Simulation summary

Calculations on TlCl (space group Pm-3m) with optB86b-vdW yield an energy of formation of -1.14 eV/atom. When TlCl (Pm-3m) is measured, the formation enthalpy is -204.1 kJ/mol (298 K). With r²SCAN+D4, we obtain for cubic cesium lead chloride an elastic constant C33 of 59.4 GPa, an elastic constant C44 of 5.4 GPa and an elastic constant C66 of 5.4 GPa. Experimentally, it has a C44 of 5.04 GPa (by ultrasound). With r2SCAN, we obtain for tetragonal cadmium diphosphide (at the r2SCAN+D4 geometry) an electronic permittivity of 8.91. Experiment gives CdP2 (tetragonal) an electronic permittivity of 7.7 (single crystal, along c, 300 K, infrared reflectivity oscillator fit). Calculations on wurtzite CdSe (space group P63mc) with revPBE yield a volume of 30.7 Å³/atom. When it is measured, the volume is 28.05 Å³/atom (diffraction). With vdW-DF2, we obtain for yttrium nickel borocarbide (space group I4/mmm) a longitudinal speed of sound of 6.46 km/s, a transverse speed of sound of 3.32 km/s and a Debye temperature of 487 K. Experiment gives it a Debye temperature of 525 K (body-centred tetragonal borocarbide, single crystal, from elastic constants, resonant ultrasound spectroscopy). With AM05, we obtain for full-Heusler Co2FeSi a volume of 10.6 Å³/atom. With PBEsol, we obtain for UB4 (space group P4/mbm) a volume of 9.5 Å³/atom. When it is measured, the volume is 9.97 Å³/atom (diffraction). Calculations on CrSi (space group P213) with PET-OMat (a learned potential that was trained on PBE), at its own relaxed structure and not DFT's yield an energy of formation of -0.29 eV/atom. Experiment gives it a formation enthalpy of -13.1 kcal/mol, or -0.284 eV/atom (298 K).